DFT results

compound, space group, case, theory, remark, calculated Eg [eV], measured
Cs4GaNbBr12, R-3m, +0.5% uniaxial strain along [1-100], DFT (PBE), -, 0.4, -
wurtzite InAs, "P63mc, No. 186", -, hybrid DFT (HSE06), -, 0.2, "InAs (wurtzite, P63mc): band gap 0.44 eV (nanostructure, 300 K, polarized photocurrent spectroscopy)"
RuCo2Pt3Ni2, P4mm, -, RPBE, -, 0.0, -
cubic perovskite PbTiO3, -, -, GW (G0W0@PBE), -, 2.8, -
CdZn2S3, "P3m1, No. 156", +1.6% biaxial strain parallel to (0001), DFT (PBEsol), -, 1.4, -
ordered Si2.5Ge0.5P4, "Cc, No. 9", -, DFT (PBE), -, 0.6, -
PbSiC2, "P3m1, No. 156", -, DFT (PBE), -, 0.3, -
RbKO, "P4/nmm, No. 129", -, DFT (PBE), -, 1.6, -
LiMn2O4, "Imma, No. 74", -, DFT (r2SCAN), not the ground state, 0.0, LiMn2O4 (Fd-3m): band gap 1.2 eV
TaMo, "Cmmm, No. 65", strained +1.2% in shear between [100] and [010], DFT-LDA, -, 0.0, -
WC-type ZrTe, -, +0.75% biaxial strain parallel to (0001), DFT-LDA, -, 0.0, -
rock-salt BaTe, "Fm-3m, No. 225", -, GW (G0W0@PBE), -, 2.5, -